Calculated properties

MnCa₂O₃Br in P4/nmm, #129
functional: HSE06+D3(BJ)
remark: not the ground state
V/N: 15 Å3/atom

Al₅GaP₆ in P31m, #157
functional: GFN1-xTB (tight binding)
V/N: 22 Å3/atom

SnZnY₂O₆ in C2/m, #12
functional: LDA
V/N: 12 Å3/atom

Ge₃Si₄C₃ in Cm, #8, +1.5% equibiaxial strain in (100)
functional: PBEsol
V/N: 14 Å3/atom

AlCuCo₂ in P4/mmm, #123
functional: PET-OMat-S (machine-learned potential)
V/N: 12 Å3/atom

In₃ScS₆ in R3̄, #148, -1% equibiaxial strain in (101̄0)
functional: PBEsol
V/N: 21 Å3/atom

TeBiCl in P3m1, #156
functional: r2SCAN+D3(BJ)
V/N: 33 Å3/atom

Mn₄WTi₅ in P4/mmm, #123, under 4 GPa
functional: MACE-MPA-0 (machine-learned potential)
V/N: 14 Å3/atom

AlCu₂Sc₂ in P4/mbm, #127
functional: PET-MAD-S 1.6 (machine-learned potential)
V/N: 17 Å3/atom

AlAgMg₂S₄ in Ama2, #40
functional: HSE06
V/N: 22 Å3/atom

Al₂AgS₄ in P4̄2m, #111
functional: HSE06
V/N: 22 Å3/atom

SnGe₅S₂Se₄ in C2/m, #12
functional: PET-MAD-S 1.6 (machine-learned potential)
V/N: 23 Å3/atom

β-ZrSi in Cmcm, #63, +0.75% uniaxial deformation along [100]
functional: HSE06
V/N: 17 Å3/atom
observed: unstrained ZrSi (Cmcm): volume = 17.49 Å³/atom (diffraction)

Cr₃Pb₂As₂O₂ in I4̄m2, #119, -1% equibiaxial strain in (001)
functional: HSE06
remark: doubtful
V/N: 17 Å3/atom

IrMn₃Ti₂Hf₂ in Pmmm, #47
functional: PBEsol
V/N: 14 Å3/atom

InPd₅Sc₄ in P4/mmm, #123
functional: SevenNet-l3i5 (machine-learned potential)
V/N: 18 Å3/atom

AlIn₄AsSb₄ in R3m, #160, -1% equibiaxial strain in (0001)
functional: TM
V/N: 32 Å3/atom

Pb₂SrTe₃ in P3̄m1, #164
functional: optB88-vdW
V/N: 36 Å3/atom

SrZrTeO6 in P312, at 3 GPa
functional: HSE06
V/N: 14 Å3/atom

Ta2Mn in I4/mmm
functional: PET-OMat-S (machine-learned potential)
V/N: 16 Å3/atom

SrPb2SnTe4 in P4/mmm
functional: r2SCAN
V/N: 35 Å3/atom

AlCuMg₂S₄ in I4̄2m, #121
functional: PBE0
V/N: 21 Å3/atom

MoFe₂Te₆ in C2/m, #12
functional: rVV10
V/N: 25 Å3/atom

Al₃Co₂Mo in P4/mmm, #123
functional: SevenNet-0 (machine-learned potential)
remark: doubtful: it relaxed to a cell whose proportions differ from the given one's by over 8%
V/N: 13 Å3/atom

AlCo₃WMo₂Ge₂ in Pm, #6
functional: PET-OMat-S (machine-learned potential)
V/N: 14 Å3/atom

SnV₂O₆ in P3̄1m, #162, non-spin-polarized
functional: r2SCAN
V/N: 10 Å3/atom

W₃Si₄C₇ in R3m, #160, under 7.5 GPa
functional: r2SCAN
V/N: 11 Å3/atom

RbKCs₂Se₆ in Cm, #8
functional: HSE06
V/N: 37 Å3/atom

TlYSeTe in P6̄m2, #187
functional: LDA
V/N: 29 Å3/atom

AgCuZnSnSe4 in C2, C2 order
functional: PBEsol
V/N: 24 Å3/atom

L10 CuAu in P4/mmm, #123
functional: EAM (force field)
remark: doubtful: it relaxed to a cell whose proportions differ from the given one's by over 8%
V/N: 14 Å3/atom
observed: volume = 14.39 Å³/atom (diffraction)

SnCuAg₂Te₄ in C2, #5
functional: PBEsol
V/N: 30 Å3/atom